Simulation summary

At the r2SCAN level, ε-iron monosilicide(001) in P2<sub>1</sub>3, #198 (d<sub>slab</sub> = 4.4 Å) (remark: doubtful: it includes the strain energy of another functional's geometry) shows a surface energy of 2.67 J/m².
At the HSE06@PBE level, GeSn<sub>5</sub>N<sub>8</sub> in Pm, #6 shows a theoretical band gap of 1.41 eV.
At the PW91 level, Mn<sub>2</sub>GaAl(110) in Pmmm, #47 (d<sub>slab</sub> = 10.9 Å) shows a largest spin moment on one atom of 3.111 μB.
According to PET-OMAD-S (machine-learned potential), AgGaSeTe in Cm, #8 has a volume of 22.2 Å³ per atom.
At the PBE level, WMo(100) in Cmmm, #65 (d<sub>slab</sub> = 7.9 Å) shows a mean distance to the nearest neighbour of 2.664 Å, a distance between the film's outermost nuclei of 6.069 Å and a shortest distance between two atoms of 2.633 Å.
At the rev-vdW-DF2 level, HfSSe in P3m1, #156 (with +1.5% equibiaxial strain applied parallel to (0001)) shows a theoretical widest gap near the Fermi level of 0.688 eV and a theoretical gap between filled and empty levels of 0.688 eV.
According to PET-OMat-S (machine-learned potential), Cd<sub>5</sub>HgS<sub>5</sub>Se in P31m, #157 has a shear modulus (Hill average) of 16.44 GPa, a Young's modulus (Hill average) of 44.50 GPa, an elastic constant C11 of 73.57 GPa, an elastic constant C12 of 42.51 GPa, an elastic constant C13 of 35.13 GPa and an elastic constant C33 of 83.32 GPa.
According to r2SCAN, an Al atom occupying a Si lattice site (site 1 of 2) in 4H-carborundum (1-in-16 replacement) has a lattice constant a of 3.083 Å, a lattice constant c of 10.14 Å, a mean distance from the doped site to its 4 nearest neighbours of 1.973 Å and a change in volume per atom of 1.027 %.
According to PBE, Mn<sub>2</sub>HgS<sub>3</sub> in Imm2, #44 has a volume of 23.7 Å³ per atom.
According to AM05, hcp aluminium in P6<sub>3</sub>/mmc, #194 has a volume of 16.2 Å³ per atom. Measurements on Al (Fm-3m) find a volume of 16.41 Å³/atom (diffraction).
At the PBE level, HfTiNi<sub>2</sub>Sn<sub>2</sub> in Pmn2<sub>1</sub>, #31 shows a lattice constant a of 4.272 Å, a lattice constant b of 8.533 Å and a lattice constant c of 6.049 Å.
At the PBEsol level, manganese aluminium boride MAB phase(100) (d<sub>slab</sub> = 8.6 Å) shows a surface energy of 3.55 J/m².